Calculated properties

formula	space group	method	remark	static permittivity	observed
rocksalt SrTe	-	DFT (PBE)	-	11.8	-
cubic Sr2ZrTiO6	Fm-3m	DFT (LDA)	-	321.9	-
hexagonal MoSeTe	P63mc	PBE+D3(BJ)	doubtful	17.6	-
monoclinic LuInTa2O8	P2	DFT (r2SCAN)	-	17.9	-
zincblende ZnS	-	DFT (PBE)	-	9.3	static permittivity = 8.9 (300 K, oscillator fit to infrared reflectivity)
monoclinic Mg2CdZn3O6	Cm	DFT (PBEsol)	doubtful	8.8	-
tetragonal ZrO2	-	DFT (PBEsol)	-	49.5	static permittivity = 26 (tetragonal, ceramic, 298 K, at 100 kHz)
rhombohedral Al2PAs	R3m	DFT (PBEsol)	-	11.0	-
MgCdTi2O6	R3	DFT (PBEsol)	-	27.6	-
monoclinic YAlScGaN4	Cm	DFT (r2SCAN)	-	22.0	-
triclinic B3C6PN2	P1	DFT (PBEsol)	-	7.6	-
orthorhombic Mg2Hg2Se3S	Fmm2	DFT (PBEsol)	doubtful	13.7	-
rhombohedral ScAlO3	R3c	DFT (PBEsol)	-	15.2	-
rocksalt MgSe	Fm-3m	DFT (PBEsol)	-	17.2	-
rhombohedral ZnZrO3	R3c	DFT (PBEsol)	-	32.0	-
tetragonal HfSnSi2O8	I-4m2	DFT (PBE)	-	12.4	-
rhombohedral NaLiMgC2O6	R3	DFT (PBE)	-	7.6	-
monoclinic Sc4AlInN6	C2/m	DFT (PBEsol)	-	44.4	-
cubic Li8SeS3	Pm-3m	DFT (PBE)	-	7.9	-
Na2MoO4	Fd-3m	DFT (PBEsol)	-	6.4	static permittivity = 4.1 (α, ceramic, at 13.394 GHz, sintered at 660 °C)
tetragonal Li2BrCl	P4/mmm	DFT (r2SCAN)	-	38.7	-
cubic Mg3CdO4	P-43m	DFT (PBEsol)	-	6.8	-
cubic Ti4Pt4Si3Ge	P-43m	DFT (PBEsol)	doubtful	23.3	-
rhombohedral MgZnSnGeO6	R3	DFT (PBEsol)	-	12.8	-
cubic Al3InSb4	P-43m	DFT (PBEsol)	doubtful	14.9	-
zinc-blende GaP	F-43m	DFT (PBE)	-	13.0	static permittivity = 11.11 (cubic)
orthorhombic InGa2Al2As5	Imm2	DFT (LDA)	doubtful	14.7	-
cubic AlGa3N4	Pm-3m	DFT (PBEsol)	doubtful	39.8	-
rhombohedral Y2ScAlO6	R3	DFT (PBEsol)	-	16.7	-
Ge3Sn2SiN8	Pm	DFT (PBEsol)	-	12.4	-
wurtzite AlN	P63mc	DFT (PBEsol)	-	8.6	static permittivity = 8.9 (hexagonal, at 1 MHz)
cubic Al6GaBP8	F-43m	DFT (PBEsol)	doubtful	11.2	-